Computed values

Within PET-OMAD-S (machine-learned potential), InGa$_{4}$YN$_{6}$ (space group Cm) is found to have a lowest optical phonon at the zone centre (negative if imaginary) of 83.17 cm⁻¹. ordered Ta$_{0.25}$Nb$_{0.75}$C (space group Pmmm) was studied in MACE-MPA-0 (machine-learned potential), where its formation energy equals -0.57 eV/atom. CdMgZn2Se4 (space group P-42m) was studied in DFT (PBE), where its lowest optical phonon at the zone centre (negative if imaginary) equals 55.19 cm⁻¹. Hg4SnSeTe4 (space group R3m) was studied in DFT (PBEsol), where its volume equals 26.9 Å³/atom. CoAg (space group P3m1) (-0.5% (0001) biaxial strain) was studied in DFT (PBEsol), where its volume equals 13.6 Å³/atom. Ba$_{2}$SrSn$_{3}$O$_{9}$ (space group P4/mmm) was studied in PBEsol+U, where its calculated band gap equals 0.19 eV. When AlSb (F-43m) is measured, the band gap is 1.6 eV (300 K). wurtzite AlSb (space group P6$_{3}$mc) was studied in HSE06@PBE, where its calculated band gap equals 1.59 eV. WMoGe2Si2 (space group P4mm) was studied in PET-OMat-S (machine-learned potential) (remark: without LO-TO splitting), where its highest zone-center phonon frequency equals 359 cm-1. SrPdZnGe$_{2}$ (space group I$\bar{4}$m2) was studied in SCAN, where its density of states within about 0.2 eV of the Fermi level equals 0.333 states/eV per atom. zinc-blende ZnS (space group F-43m) (-1.2% biaxial strain in the (001) plane) was studied in PET-OMat-S (machine-learned potential), where its lowest optical phonon at the zone centre (negative if imaginary) equals 263.9 cm⁻¹. Sc2AlN3 (space group P-3m1) was studied in DFT-LDA (remark: doubtful: the gap is so narrow that the bands may be inverted), where its hole mass (harmonic mean over directions) equals 0.432 m_e. In the lab, YAlO3 (P63/mmc) at ambient pressure shows a volume of 12.34 Å³/atom (diffraction). YAlO$_{3}$ (space group R$\bar{3}$c) (under 2.5 GPa) was studied in DFT (PBEsol), where its volume equals 9.9 Å³/atom. Within PET-MAD-S 1.6 (machine-learned potential), a free-standing 2D crystal of PtS$_{2}$ is found to have a mean in-plane Young's modulus of the sheet of 72.03 N/m. beta-Si$_{3}$N$_{4}$ (-2.4% (0001) biaxial strain) was studied in DFT (PBE) (remark: doubtful: it includes the strain energy of another functional's geometry), where its energy relative to the unstrained cell equals 29.64 meV/atom. ordered In$_{0.5}$Ga$_{0.5}$Te (space group P$\bar{6}$m2) was studied in PBE+D3(BJ), where its volume equals 32.4 Å³/atom. Within DFT (PBE), Zn2InGa3O8 (space group R-3m) (remark: doubtful) is found to have a hole mass (harmonic mean over directions) of 2.693 m_e.